First-principles data

fluorite-type lutetium dihydride | DFT-PBEsol (remark: without LO-TO splitting) | ω_max(Γ): 1207 cm-1 [experiment: highest zone-centre phonon = 1200 cm⁻¹ (powder, Raman spectroscopy)]
NaNCO (space group R3m), +1.5% biaxial strain in the (0001) plane | DFT-PBEsol (remark: without LO-TO splitting) | ω_max(Γ): 2260 cm-1